Simulation summary

We ran DFT (r2SCAN) on Y$_2$MgGe$_2$ (P4/mbm) and found that its bulk modulus B$_0$ is 78 GPa.

When MgSbF5 (P21/c) is calculated with r2SCAN+rVV10, the bulk modulus B$_0$ is 50 GPa.

When BiRhTe (P2$_1$3) is calculated with hybrid DFT (HSE06), the phonon thermal conductivity along a at 300 K from the BTE with HSE06 force constants is 11.78 W/m-K, the BTE-calculated LTC along the b axis at 300 K using HSE06 is 11.78 W/m-K, the lattice part of the thermal conductivity parallel to c at 300 K (Boltzmann transport theory, HSE06 hybrid DFT) is 11.78 W/m-K, the HSE06 BTE mean free path Λ$_{50}$ at 50% thermal conductivity accumulation at 300 K is 132.9 nm, the directionally averaged lattice thermal conductivity κ$_L$ of the isotopically pure crystal at 300 K from the HSE06 phonon BTE is 11.94 W/m-K and the four-phonon scattering rate normalized to the total rate for heat-carrying phonons at 300 K (BTE at the HSE06 level) is 2.9 %.

When AgZnGaSe3 (C2221) (temperature: 300) is calculated with Boltzmann equation in r2SCAN, the isotropic average of the lattice thermal conductivity tensor at 300 K (Boltzmann transport, r2SCAN meta-GGA) is 1.58 W/m-K, the minimum over directions of the lattice thermal conductivity κ$_l$ at 300 K from r2SCAN Boltzmann transport is 1.31 W/m-K, the max-to-min anisotropy ratio of the phonon thermal conductivity at 300 K from r²SCAN BTE calculations is 1.38, the mean relative spectral width of the phonon modes at 300 K from Boltzmann transport theory at the r²SCAN level is 3.10 % and the wave-like tunneling fraction of the lattice thermal conductivity at 300 K from the Boltzmann transport equation with r2SCAN is 9.67 %.

When La$_2$Hf$_2$O$_5$S$_2$ (I4/mmm) (temperature: 300, mass of: O, mass: 128.0) is calculated with Boltzmann equation in r2SCAN, with O's mass set to 128, the relative coherence contribution to the lattice thermal conductivity at 300 K (BTE, r2SCAN, one element's mass changed) is 3.63 %, the r2SCAN BTE 4ph share of heat-carrying phonon scattering at T = 300 K with mass substitution on one element is 10.5 %, the phonon mean free path at 50% cumulative lattice thermal conductivity at 300 K (BTE, r2SCAN, one element's mass changed) is 34.6 nm, the κ$_L$ along a at 300 K (BTE, r2SCAN, one element's mass modified) is 7.65 W/m-K, the b-direction κ$_{ph}$ at 300 K from the Peierls–Boltzmann equation at the r²SCAN level, with one element assigned a different atomic mass is 7.65 W/m-K and the κ$_L$ along c at 300 K (r2SCAN BTE, mass of one atomic species changed) is 2.94 W/m-K.

When LiBaF$_3$ (Pm-3m) (temperature: 300) is calculated with Boltzmann equation in PET-MAD, on a structure that the potential relaxed and DFT didn't, the mean lattice thermal conductivity κ$_L$ at 300 K (BTE, machine learning potential) is 3.74 W/m-K, the maximum directional lattice thermal conductivity κ$_{lat}$ at T = 300 K (BTE with MLIP force constants) is 3.74 W/m-K, the κ$_L$ along the lowest-κ direction at 300 K (MLIP, BTE) is 3.74 W/m-K, the highest-to-lowest directional ratio of lattice thermal conductivity κ$_l$ at 300 K obtained by solving the BTE with a machine learning potential (MLP) is 1.00, the average isotopically pure lattice thermal conductivity at 300 K (BTE, machine-learning potential) is 3.76 W/m-K and the mean relative phonon linewidth at 300 K (BTE, machine-learning potential) is 3.80 %.

When Al$_2$(C$_8$H$_{22}$N$_2$)(PO$_4$)$_2$F$_2$ (P-1) is calculated with r2SCAN+D4, the shear modulus is 9 GPa and the modulus of elasticity is 22 GPa.

We ran hybrid DFT (HSE06) on Ce$_2$ThO$_6$ (Immm) and found that its calculated VBM–CBM gap is 3.46 eV.

When α-CdUO$_4$ is calculated with hybrid DFT (HSE06) (remark: with a line 83% as strong at 701 cm⁻¹), the wavenumber of the most intense Raman band calculated with HSE06 is 526 cm^-1.

When BaZnAsF (P4/nmm) is calculated with G0W0 with spin-orbit coupling, the calculated VBM–CBM gap is 1.20 eV.

We ran r2SCAN+rVV10 on CuIn2AsS2 (Cm) and found that its magnetization M is 0.00 μB/atom.

When CaY$_6$Te$_8$ (Fm-3m) is calculated with r2SCAN+rVV10, the enthalpy of formation is -1.66 eV/atom.

When K$_4$OBr$_2$ (I4/mmm) is calculated with DFT (r2SCAN), the magnetization M is 0.00 μB/atom.

When CsCl-type ScPt is calculated with DFT (PBEsol), the magnetization M is 0.00 μB/atom.

When spinel Na$_2$WO$_4$ is calculated with r2SCAN+U, the 4-phonon to total scattering rate ratio τ$_{4ph}$⁻¹/τ$_{tot}$⁻¹ for heat-carrying modes (phonon BTE, r2SCAN+U, 300 K) is 11.4 %.

When double perovskite K$_2$NaGaF$_6$ is calculated with hybrid DFT (HSE06), the calculated VBM–CBM gap is 8.71 eV.

When Ho$_2$Sn$_2$O$_7$ pyrochlore is calculated with r2SCANh, the enthalpy of formation is -2.88 eV/atom.

We ran r2SCAN+rVV10 on CdMnAl$_4$S$_8$ (P-4) and found that its shear modulus is 24 GPa and its modulus of elasticity is 61 GPa.

We ran DFT (r2SCAN) on TiCo6Ge6 (P6/mmm) (remark: the magnetic order is undecided) and found that its magnetization M is 0.00 μB/atom.

We ran DFT (r2SCAN) on a (11-2) slab of Dy$_2$CO (C2/c) and found that its specific surface energy is 1.47 J m-2.

We ran DFT (r2SCAN) on LiMnCl$_3$ (C2/m) and found that its enthalpy of formation is -1.78 eV/atom.

We ran DFT (r2SCAN) on a (010) slab of Ba$_3$Al$_3$Si$_2$ (Cmcm) and found that its WF is 2.56 eV.

When PrAl2Si2(10-12) surface (No. 164) is calculated with DFT (r2SCAN), the specific surface energy is 0.91 J m-2.

When Ta$_2$N (P-3m1) (spin-orbit: if heavy) is calculated with the Boltzmann equation for a metal (on r2SCAN's electron-phonon coupling, with PBEsol's spin-orbit correction), the ρ$_{ph}$(300 K) from r2SCAN with any SOC correction is 19.30 micro-ohm cm, the r2SCAN electron-phonon resistivity at 300 K in the lowest-resistivity direction, including any SOC correction is 13.52 micro-ohm cm, the r2SCAN electrical resistivity anisotropy ratio (max/min, including any SOC correction) is 1.82, the r2SCAN electron mean free path at 300 K, including any spin-orbit correction is 5.5 nm, the Drude relaxation time at 300 K (r2SCAN, with any spin-orbit correction) is 6.7 fs and the r2SCAN square-wire resistivity ρ (w = 8 nm, T = 300 K, any SOC correction included) is 22.5 micro-ohm cm.

We ran DFT (r2SCAN) on SnWO$_4$ (Pna2$_1$) and found that its cell volume per atom is 13.8 A^3/atom. Experiment gives SnWO4 (Pnna) a volume of 13.65 Å³/atom (diffraction).

When MgHgGe2P4 (I-4) is calculated with hybrid DFT (HSE06), the calculated minimum direct band gap is 1.83 eV.

We ran Boltzmann equation in the hybrid HSE06 on Bi$_2$WO$_6$ (Aea2) and found that its coherence (tunnelling) conductivity normalised to total κ$_L$ at 300 K (HSE06 + BTE) is 23.94 %, its highest-to-lowest directional ratio of lattice thermal conductivity κ$_l$ at 300 K obtained by solving the BTE with HSE06 is 2.02, its lattice thermal conductivity along the least conductive direction at 300 K (BTE, HSE06) is 1.27 W/m-K, its average fractional linewidth Γ/ω at T = 300 K from the HSE06 phonon BTE is 3.82 % and its average lattice thermal conductivity at 300 K (HSE06) is 2.05 W/m-K.

When CaZnF4 (I41/a) is calculated with r2SCAN, of the electrons alone, at long wavelengths, the double refraction is 0.008 and the n is 1.511. Experiment gives CaZnF4 (I41/a) a refractive index of 1.455 (at 589 nm, least principal value).

When MgGaAlSe$_4$ (I-4) is calculated with hybrid DFT (HSE06), the calculated minimum direct band gap is 3.27 eV.

When ZrGe$_2$ (Cmcm) (gap: HSE06, wavelength: 365, period: 100, width: 30, height: 150) is calculated with PBEsol, with independent particles, the real part of the film's complex refractive index at 365 nm is 3.01 and the imaginary refractive index k of the film at 365 nm is 3.32.

We ran r2SCAN+rVV10 on PdSbAs (P2$_1$3) and found that its bulk modulus B$_0$ is 113 GPa.

When Na$_4$PbSi$_2$Se$_6$ (C2) is calculated with r2SCAN+rVV10, the bulk modulus B$_0$ is 32 GPa.